{"compound": "ordered In0.5Sc0.5N", "space_group": "Cm, No. 8", "system": "on the lattice of InGaN2", "method": "PET-OMAD-S (machine-learned potential)", "compression modulus [GPa]": 207}
{"compound": "SnGe", "space_group": "C2/m", "method": "GGA-PBE", "formation energy per atom [eV per atom]": 0.1}
{"compound": "Al1 Ga5 N6", "space_group": "Cm, No. 8", "method": "GFN1-xTB (tight binding)", "compression modulus [GPa]": 98}
{"compound": "GeBiSbS4", "system": "sheet", "method": "GGA-PBEsol", "formation energy per atom [eV per atom]": -0.3}
{"compound": "ordered Cd0.5Zn0.5Te", "space_group": "R3m, No. 160", "system": "-1.2% biaxial strain in the (0001) plane", "method": "GGA-PBE", "effective mass of electrons [m0]": 0.06}
{"compound": "VF2", "space_group": "P42/mnm", "system": "+1% biaxial strain in the (001) plane", "method": "WC", "cell volume per atom [Å3/atom]": 12, "experimental value": "unstrained VF2 (P42/mnm): volume = 12.44 Å³/atom (diffraction)"}
{"compound": "wurtzite LiCl", "system": "-2.4% biaxial strain in the (0001) plane, other dimensions held", "method": "GGA-PBEsol", "static k value": 4, "experimental value": "unstrained LiCl (Fm-3m): static permittivity = 12 (table mostly at 300 K)"}
{"compound": "WSn3Se8", "space_group": "P-3m1", "method": "DFT-LDA", "mean density of states in a window of roughly ±0.4 eV centred on EF [states/eV per atom]": 0.320}
{"compound": "Ga1 N6 Sc5", "space_group": "C2/m, No. 12", "system": "+3% shear strain between [001] and [010]", "method": "GGA-PBE", "remark": "doubtful: the gap is so narrow that the bands may be inverted", "effective mass of electrons [m0]": 0.24}
{"compound": "Cu1 Fe1 O6 Sr2", "space_group": "Fm-3m, No. 225", "method": "PET-OMat-S (machine-learned potential)", "G_VRH [GPa]": 66.26, "Young's modulus (Voigt–Reuss–Hill average) [GPa]": 167.9, "single-crystal elastic constant C11 [GPa]": 205.4, "single-crystal elastic constant C12 [GPa]": 77.66, "single-crystal elastic constant C44 [GPa]": 67.91, "ν (Hill average)": 0.267}
{"compound": "O3 Sn1 Zn1", "space_group": "R32, No. 155", "method": "GGA-PBEsol", "volumetric mass density [g/cm3]": 6.739, "nearest-neighbor distance averaged over all atoms [Å]": 2.033, "length of lattice vector a [Å]": 5.278, "c-axis length [Å]": 14.22, "mean distance between the tin site and the 6 closest atoms [Å]": 2.092}
{"compound": "LiCo2S2O2", "space_group": "Cm", "system": "+2.4% biaxial strain in the (001) plane", "method": "GGA-PBEsol", "distance from S to its farthest first-shell neighbor [Å]": 2.432, "perpendicular strain ε⊥ along the (001) normal [%]": -2.530}
{"compound": "Fe4 Mn1 Nb1", "space_group": "P-6m2, No. 187", "system": "+3% biaxial strain in the (0001) plane", "method": "GGA-PBE", "mean density of states in a window of roughly ±0.4 eV centred on EF [states/eV per atom]": 0.978, "spin polarization near EF [%]": 1.57, "largest local magnetic moment (spin contribution) [Bohr magnetons]": 3.386, "energy relative to the unstrained structure [meV per atom]": 21.33, "average in-plane normal stress (+ tensile, − compressive) [GPa]": 8.645}
{"compound": "ordered Sn0.25Si0.75", "space_group": "Fmm2, No. 42", "method": "PET-MAD-S 1.6 (machine-learned potential)", "cell volume per atom [Å3/atom]": 25}
{"compound": "Bi2STe2", "space_group": "Cm", "method": "r2SCAN+D3(BJ)", "volumetric mass density [g/cm3]": 7.275, "nearest-neighbor distance averaged over all atoms [Å]": 2.812, "length of lattice vector a [Å]": 15.38, "unit cell dimension b [Å]": 4.178, "c-axis length [Å]": 10.04, "conventional unit cell angle β [degrees]": 93.14, "experimental value": "Bi2STe2 (tetradymite, R-3m): density = 7.3 g/cm³"}
{"compound": "ordered Ga0.5Al0.5N", "space_group": "Cm, No. 8", "method": "SevenNet-l3i5+D3(BJ) (machine-learned potential)", "cell volume per atom [Å3/atom]": 11}
{"compound": "Ni1 Ti1", "space_group": "Pm-3m, No. 221", "system": "on the lattice of TiPt", "method": "PW91", "magnetization M [μB per atom]": 0.0}
{"compound": "N2 O1 Si1 Ti1", "space_group": "Cc, No. 9", "method": "r²SCAN", "remark": "doubtful", "mh* (harmonic average over directions) [m0]": 2.500}
{"compound": "Al2 La1 O6 Y1", "space_group": "P4/mmm, No. 123", "system": "+0.8% uniaxial strain along [001]", "method": "SevenNet-l3i5 (machine-learned potential)", "remark": "without LO-TO splitting", "highest optical phonon frequency at Γ [1/cm]": 751}
{"compound": "Co1 Fe1", "space_group": "P-1, No. 2", "method": "TPSS", "magnetization M [μB per atom]": 2.2, "experimental value": "Co1 Fe1 (CuZn type, Pm-3m): saturation moment per atom = 2.35 μB (0 K, ordered state)"}
{"compound": "BaPO3", "space_group": "P21/c", "system": "+3% uniaxial strain along [100]", "method": "PET-OMAD-S (machine-learned potential)", "energy relative to the unstrained structure [meV per atom]": 1.988, "longitudinal stress in uniaxial tension (+) or compression (−) [GPa]": 1.235}
{"compound": "Ge2InSbTe5", "space_group": "P-3m1", "method": "r²SCAN", "remark": "doubtful: it includes the strain energy of another functional's geometry", "formation energy per atom [eV per atom]": -0.1}
{"compound": "cubic Li3Bi", "system": "-1.2% biaxial strain in the (001) plane", "method": "GGA-PBEsol", "effective mass of electrons [m0]": 0.35}
{"compound": "trigonal Te", "space_group": "P3121", "system": "-1.2% uniaxial strain along [1-100]", "method": "GGA-PBE", "lowest ω_opt(Γ) (< 0 if imaginary) [1/cm]": 80.06}